{"compound": "Hf2GeN", "space_group": "P63/mmc", "system": "-1.2% biaxial strain in the (0001) plane", "method": "r2SCAN meta-GGA", "remark": "without LO-TO splitting", "highest zone-center phonon [cm-1]": 536}
{"compound": "TaAg2Ga3", "space_group": "P4mm", "system": "in the TaAg2Al3 lattice", "method": "DFT (PBEsol)", "remark": "without LO-TO splitting", "highest zone-center phonon [cm-1]": 211}
{"compound": "Pt2ZnGa2", "space_group": "P-3m1", "method": "MACE-MPA-0 (machine-learned potential)", "remark": "without LO-TO splitting", "highest zone-center phonon [cm-1]": 209}
{"compound": "Rb2ZnCl2Br2", "space_group": "I4/mmm", "method": "DFT-LDA", "remark": "without LO-TO splitting", "highest zone-center phonon [cm-1]": 223}
{"compound": "CdZn3Se3Te", "space_group": "Pmm2", "method": "HSE06 hybrid DFT", "remark": "without LO-TO splitting", "highest zone-center phonon [cm-1]": 221}
{"compound": "ScPtCuZn", "space_group": "I-4m2", "system": "in the ScPtPdZn lattice", "method": "DFT (PBEsol)", "remark": "without LO-TO splitting", "highest zone-center phonon [cm-1]": 259}
{"compound": "Cd5Se2Te3", "space_group": "I-4m2", "method": "DFT (PBEsol)", "remark": "without LO-TO splitting", "highest zone-center phonon [cm-1]": 178}
{"compound": "Cd5S4Te", "space_group": "P3m1", "method": "Stillinger-Weber (force field)", "remark": "without LO-TO splitting", "highest zone-center phonon [cm-1]": 373}
{"compound": "In2ZnGeN4", "space_group": "I-4", "method": "HSE06 hybrid DFT", "remark": "without LO-TO splitting", "highest zone-center phonon [cm-1]": 713}
{"compound": "AgHSe", "space_group": "Aem2", "method": "HSE06+D3(BJ)", "remark": "doubtful: it relaxed to a cell whose proportions differ from the given one's by over 8%; without LO-TO splitting", "highest zone-center phonon [cm-1]": 2365}
{"compound": "NaRhSSe", "space_group": "R3m", "method": "N12", "remark": "without LO-TO splitting", "highest zone-center phonon [cm-1]": 296}
{"compound": "Cs2Cu2Cl2IBr", "space_group": "Amm2", "system": "under uniaxial strain of +4.5% in the [001] direction", "method": "DFT (PBEsol)", "remark": "without LO-TO splitting", "highest zone-center phonon [cm-1]": 252}
{"compound": "Sm2SbO2", "space_group": "I4/mmm", "method": "SevenNet-l3i5 (machine-learned potential)", "remark": "without LO-TO splitting", "highest zone-center phonon [cm-1]": 490}
{"compound": "fluorite-type PtIn2", "system": "ε_biax = -2.4% in the (111) plane", "method": "DFT (PBEsol)", "remark": "without LO-TO splitting", "highest zone-center phonon [cm-1]": 150}
{"compound": "wurtzite BeSe", "method": "r2SCAN meta-GGA", "remark": "without LO-TO splitting", "highest zone-center phonon [cm-1]": 560, "experimental value": "BeSe (F-43m): highest zone-centre phonon = 501 cm⁻¹ (film, Raman scattering)"}
{"compound": "TiNbN", "space_group": "P4/nmm", "method": "HISS", "remark": "without LO-TO splitting", "highest zone-center phonon [cm-1]": 632}
{"compound": "In5GaSb5As", "space_group": "P3m1", "method": "r2SCAN meta-GGA", "remark": "without LO-TO splitting", "highest zone-center phonon [cm-1]": 210}
{"compound": "Cd2Zn3Te5", "space_group": "I-4m2", "system": "+3.6% shear strain between [100] and [001]", "method": "DFT (PBEsol)", "remark": "without LO-TO splitting", "highest zone-center phonon [cm-1]": 190}
{"compound": "LaAg4In", "space_group": "F-43m", "method": "HSE06 hybrid DFT", "remark": "without LO-TO splitting", "highest zone-center phonon [cm-1]": 209}
{"compound": "BaSrCa2Sb2O", "space_group": "I4mm", "method": "HSE06 hybrid DFT", "remark": "without LO-TO splitting", "highest zone-center phonon [cm-1]": 306}
{"compound": "NiSi", "space_group": "Pmmn", "system": "sheared by +1.5% between the [010] and [100] axes", "method": "DFT-LDA", "remark": "without LO-TO splitting", "highest zone-center phonon [cm-1]": 433, "experimental value": "NiSi (Pnma): highest zone-centre phonon = 398 cm⁻¹ (film, Raman scattering at room temperature)"}
{"compound": "SnGe7Si4", "space_group": "P1", "system": "+1.6% biaxial strain in the (001) plane", "method": "r2SCAN meta-GGA", "remark": "without LO-TO splitting", "highest zone-center phonon [cm-1]": 456}
{"compound": "BaAg2S2", "space_group": "P-3m1", "method": "DFT (PBEsol)", "remark": "without LO-TO splitting", "highest zone-center phonon [cm-1]": 259}
{"compound": "Cd3ZnTe4", "space_group": "Amm2", "system": "+3% [100] uniaxial strain, lateral dimensions fixed", "method": "PET-OMat-S+D3(BJ) (machine-learned potential)", "remark": "without LO-TO splitting", "highest zone-center phonon [cm-1]": 160}
{"compound": "Na3MnH6", "space_group": "R-3", "method": "HSE06 hybrid DFT", "remark": "without LO-TO splitting", "highest zone-center phonon [cm-1]": 1761}
{"compound": "Pb3MgS2Se2", "space_group": "R-3m", "method": "DFT (PBEsol)", "remark": "without LO-TO splitting", "highest zone-center phonon [cm-1]": 244}
{"compound": "Al2PAs", "space_group": "P-4m2", "system": "pressurized to 2 GPa", "method": "DFT (PBEsol)", "remark": "without LO-TO splitting", "highest zone-center phonon [cm-1]": 428}
{"compound": "fluorite CeO2", "system": "under uniaxial strain of -0.75% in the [001] direction", "method": "r2SCAN meta-GGA", "remark": "without LO-TO splitting", "highest zone-center phonon [cm-1]": 447, "experimental value": "unstrained CeO2 (cubic fluorite, Fm-3m): highest zone-centre phonon = 464 cm⁻¹ (ceramic, 300 K, Raman scattering)"}
{"compound": "MgTi2Sn", "space_group": "P4/mmm", "method": "PET-MAD-S 1.6 (machine-learned potential)", "remark": "without LO-TO splitting", "highest zone-center phonon [cm-1]": 289}
{"compound": "TiNb3C4", "space_group": "Pm-3m", "system": "on the lattice of Nb3CrC4", "method": "DFT-LDA", "remark": "without LO-TO splitting", "highest zone-center phonon [cm-1]": 646}
{"compound": "SnH3Cl", "space_group": "Cmc21", "system": "pressurized to 4 GPa", "method": "vdW-DF-cx", "remark": "without LO-TO splitting", "highest zone-center phonon [cm-1]": 1981}
{"compound": "tetragonal scheelite BiVO4", "method": "MACE-MPA-0 (machine-learned potential)", "remark": "without LO-TO splitting", "highest zone-center phonon [cm-1]": 798, "experimental value": "BiVO4 (monoclinic fergusonite-type (scheelite-derived), C2/c): highest zone-centre phonon = 830 cm⁻¹ (single crystal, 300 K, Raman spectroscopy)"}